Calculated properties

## UCuAs₂ (P4/nmm, #129)
LDA results
magnetization M: 0.51 Bohr magnetons per atom
measured: net moment 0.318 μB/atom (by magnetic measurements, on a single crystal)

## NiGeO₃ (R32, #155)
AM05 results
magnetization M: 0.40 Bohr magnetons per atom